Computed values

We ran MS1 on IrSn2 [No. 225] ((110) biaxial strain, ε = +1.5%) and found that its calculated Eg is 0.00 eV. As measured, unstrained IrSn2 (Fm-3m) has a band gap of 0 eV (a metal, no gap).
We ran DFT (PBEsol) on GdZrSb [No. 139] and found that its calculated Eg is 0.00 eV.
When SrV2Al9 [No. 191] is calculated with r2SCAN meta-GGA, the calculated Eg is 0.00 eV.
We ran LMBJ on C4H12F4O2S2Sn2 [P-1] (at 4.5 GPa) and found that its calculated Eg is 4.97 eV.
When NiAs-type palladium monotelluride is calculated with HSEsol, the calculated Eg is 0.00 eV. Experiment gives it a band gap of 0 eV (a metal, no gap).
When WMo5N3 [No. 156] ((0001) biaxial strain, ε = +3%) is calculated with OFR2, the calculated Eg is 0.00 eV.
We ran HSE06 hybrid DFT on Ga6NP5 [P3m1] (+1% biaxial strain in the (0001) plane) and found that its calculated Eg is 0.46 eV.
We ran evGW0@r2SCAN on silver cyanide [No. 160] ((11-20) biaxial strain, ε = -0.5%) and found that its calculated Eg is 6.08 eV.
We ran evGW@r2SCAN on AgNCO [R3m] and found that its calculated Eg is 4.96 eV.
When Pt2NiSi3 [R3m] (-2% biaxial strain in the (11-20) plane) is calculated with SOGGA, the calculated Eg is 0.00 eV.
When Hf4Te5S [No. 12] is calculated with r2SCAN meta-GGA, the calculated Eg is 0.00 eV.
We ran HSE06 hybrid DFT on Ge3Sn8C [P3m1] (+3% biaxial strain in the (0001) plane) and found that its calculated Eg is 0.00 eV.
We ran MN12-SX on benzene [No. 61] and found that its calculated Eg is 5.22 eV. As measured, it has a band gap of 8.0 eV (upper end of the quoted range of measured gaps).
We ran MVS on In5NPSb3 [No. 8] and found that its calculated Eg is 0.00 eV.
We ran DFT-LDA on Ca4P2HBr [No. 166] and found that its calculated Eg is 1.42 eV.
When C2Br3N [No. 14] (pressurized to 1.5 GPa) is calculated with HSE06+D3(BJ), the calculated Eg is 4.42 eV.